DFT results

At the WC level, AuInS2 (R-3m, rhombohedral) (remark: doubtful: it includes the strain energy of another functional's geometry) shows a formation energy per atom of -0.4 eV atom⁻¹.
At the r2SCAN level, YScIn2N4 (P2/m, monoclinic) shows a computed minimum direct band gap of 2.516 eV.
According to HSE06, face-centered cubic Pt (+1% equibiaxial strain in (110)) has a mean atomic volume of 15 Å³ per atom. When unstrained Pt (Fm-3m) is measured, the volume is 15.08 Å³/atom (diffraction).
According to PBEsol, AgIn4AlSe8 (P-42m, tetragonal) has a mean atomic volume of 27 Å³ per atom.
According to PBEsol, PtCu2 (P-62m) (on the lattice of NiCu2) has an electronic density of states near the Fermi level (within about 0.2 eV) of 0.455 states/eV per atom.
At the rev-vdW-DF2 level, ordered Cs0.5Rb0.5CdP (P4mm, tetragonal) (-1.6% equibiaxial strain in (001)) shows a computed band gap Eg of 0.4 eV.
According to LDA, C3Si5 (R3m) has a formation energy per atom of 0.1 eV atom⁻¹.
According to PBEsol, BaAu2O4 (I41/a) (-1.2% uniaxial strain along [001]) has a static εr of 11.
At the r2SCAN level, ordered Nb0.5Ta1.5Si (Fmm2, orthorhombic) shows a mean atomic volume of 16 Å³ per atom.
At the HSE06+D3(BJ) level, Bi2Te3-type In2Te3 (R-3m) shows a mean atomic volume of 29 Å³ per atom. When In2Te3 (F-43m) is measured, the volume is 35.18 Å³/atom (diffraction).
According to r2SCAN+SOC, ordered Cd0.25Hg0.75Se0.5S0.25Te0.25 (Cm, monoclinic) has a formation energy per atom of -0.4 eV atom⁻¹.
At the r2SCAN level, ordered Ga0.75Al0.25Sb0.75As0.25 (Pm, monoclinic) shows a volumetric mass density of 5.113 g/cc, a ⟨dNN⟩ of 2.568 angstrom, a lattice constant a of 7.008 angstrom, a unit-cell parameter b of 4.253 angstrom, a cell length c of 7.370 angstrom and a lattice angle β of the conventional cell of 90.01 °.
At the optB88-vdW level, ordered Cd0.2Hg0.8Se0.6Te0.4 (Imm2, orthorhombic) (remark: without LO-TO splitting) shows a highest Γ-point phonon frequency of 177 cm^-1.
At the PBEsol level, TiZnAl (Immm, orthorhombic) shows a vL (polycrystal) of 6.800 km/s, a transverse sound velocity vt of the polycrystalline aggregate of 4.163 km/s and an elastic Debye temperature θD of 553.7 K.
At the GFN1-xTB (tight binding) level, BN (P-6m2, hexagonal) shows a mean atomic volume of 9 Å³ per atom. Measurements on BN (F-43m) find a volume of 5.91 Å³/atom (diffraction).
At the HSE06 level, HfNi4 (I4/m, tetragonal) (remark: without LO-TO splitting) shows a highest Γ-point phonon frequency of 237 cm^-1.
At the r2SCAN level, CuAgGeS2Te (Cm) (+3% biaxial strain in the (010) plane, other dimensions held) (remark: without LO-TO splitting) shows a highest Γ-point phonon frequency of 351 cm^-1.
According to PBEsol, SrSnHgO2I2 (Cm, monoclinic) (remark: without LO-TO splitting) has a highest Γ-point phonon frequency of 504 cm^-1.
According to MEAM (force field), Fe8Co3Ni (C2/m, monoclinic) has a G_VRH of 74.36 GPa, a polycrystalline Young's modulus (Hill) of 198.0 GPa, a highest phonon frequency at q = 0 for the cell used in the calculation of 299.9 cm^-1, a νH of 0.331, a vL (polycrystal) of 6.022 km/s and a transverse sound velocity vt of the polycrystalline aggregate of 3.027 km/s.
At the WC level, KYO2 (P63/mmc) shows a computed minimum direct band gap of 4.169 eV.
At the PET-MAD-S 1.6 (machine-learned potential) level, VMoPt4 (Pmmm, orthorhombic) shows a mean atomic volume of 15 Å³ per atom.
According to rev-vdW-DF2, Cd2SnO4 (Imma, orthorhombic) (lattice fixed to that of Mg2SnO4) has a computed minimum direct band gap of 0.606 eV.
According to LAK, Ta5Mo2 (I4/mmm, tetragonal) has an electronic density of states near the Fermi level (within about 0.2 eV) of 0.963 states/eV per atom.
At the LDA level, ordered Hg0.5Zn0.5Se (I-42d, tetragonal) (at p = 4.5 GPa) shows a minimum optical phonon frequency ω_min at the Γ point (imaginary modes negative) of -34.14 cm^-1.